DFT results

In the lab, CaSi2 (layered Zintl phase, R-3m) shows a highest zone-centre phonon of 415 cm⁻¹ (powder, Raman spectroscopy). Within r2SCAN, 3R-calcium disilicide in R3̄m (remark: without LO-TO splitting) is found to have a highest-frequency Γ mode without LO–TO splitting of 425 cm^-1.
lanthanum lutetium oxide in P3m1 (-1% uniaxial strain along [0001]) was studied in PBEsol (remark: without LO-TO splitting), where its highest-frequency Γ mode without LO–TO splitting equals 520 cm^-1.
Ti₂FePt₃ in R3̄m was studied in MACE-MPA-0 (machine-learned potential) (remark: without LO-TO splitting), where its highest-frequency Γ mode without LO–TO splitting equals 335 cm^-1.
In experiments on WSi2 (I4/mmm), the highest zone-centre phonon is 450 cm⁻¹ (film, Raman scattering). hexagonal tungsten silicide in P6₂22 was studied in PBEsol (remark: without LO-TO splitting), where its highest-frequency Γ mode without LO–TO splitting equals 420 cm^-1.
Within SevenNet-0 (machine-learned potential), Pb3ZrHf2O9 in Cmmm (remark: without LO-TO splitting) is found to have a highest-frequency Γ mode without LO–TO splitting of 773 cm^-1.
Co₂PtNi in Cmmm was studied in EAM (force field) (remark: without LO-TO splitting), where its highest-frequency Γ mode without LO–TO splitting equals 284 cm^-1.
When Ba2YNbO6 (Fm-3m) is measured, the highest zone-centre phonon is 806 cm⁻¹ (powder, Raman). barium yttrium niobate in Fm3̄m was studied in PBEsol (remark: without LO-TO splitting), where its highest-frequency Γ mode without LO–TO splitting equals 805 cm^-1.
Within MEAM (force field), MnFe2CoNi8 in P4/mmm (remark: without LO-TO splitting) is found to have a highest-frequency Γ mode without LO–TO splitting of 302 cm^-1.
Measurements on unstrained Sb (R-3m) find a highest zone-centre phonon of 150.8 cm⁻¹ (single crystal, 290 K, femtosecond pump-probe reflectivity). Within WC, rhombohedral elemental antimony in R3̄m (-2.25% uniaxial strain along [1-100]) (remark: without LO-TO splitting) is found to have a highest-frequency Γ mode without LO–TO splitting of 141 cm^-1.
LaYN₂ in P4/mmm was studied in LDA (remark: doubtful: differences from other cells or methods may come from unequal k-meshes, smearings or other settings; without LO-TO splitting), where its highest-frequency Γ mode without LO–TO splitting equals 392 cm^-1.
Within PBEsol, strontium hydride fluoride in F4̄3m (+0.75% biaxial strain in the (001) plane) (remark: without LO-TO splitting) is found to have a highest-frequency Γ mode without LO–TO splitting of 828 cm^-1.
Pb₂SnTiO₆ in Pmm2 was studied in r2SCAN (remark: without LO-TO splitting), where its highest-frequency Γ mode without LO–TO splitting equals 722 cm^-1.
Experiment gives unstrained ZnGeN2 (Pna21) a highest zone-centre phonon of 785.9 cm⁻¹ (single crystal, polarized micro-Raman). Within PW91, zinc germanium dinitride in R3m (-1.6% biaxial strain in the (0001) plane) (remark: without LO-TO splitting) is found to have a highest-frequency Γ mode without LO–TO splitting of 746 cm^-1.
Within PBE, AgCu3OS in R3m (remark: without LO-TO splitting) is found to have a highest-frequency Γ mode without LO–TO splitting of 533 cm^-1.
A sheet of MgZnPI (+3% uniaxial strain in its plane, at right angles to a shortest lattice vector, other dimensions held) was studied in MACE-MPA-0+D3(BJ) (machine-learned potential) (remark: without LO-TO splitting), where its highest-frequency Γ mode without LO–TO splitting equals 379 cm^-1.
Cd₄HgSe₅ in R3m was studied in PET-OMat-S (machine-learned potential) (remark: without LO-TO splitting), where its highest-frequency Γ mode without LO–TO splitting equals 182 cm^-1.